rutile SnO2, +1% isotropic strain within the (100) plane / DFT (LDA) / lowest q = 0 optical phonon frequency ν_opt (minus sign if imaginary) 46.53 cm⁻¹
HgO (R3m, #160) / DFT-PBEsol / volume per atom 17 A^3/atom [expt.: HgO (Imm2): volume = 16.13 Å³/atom (diffraction)]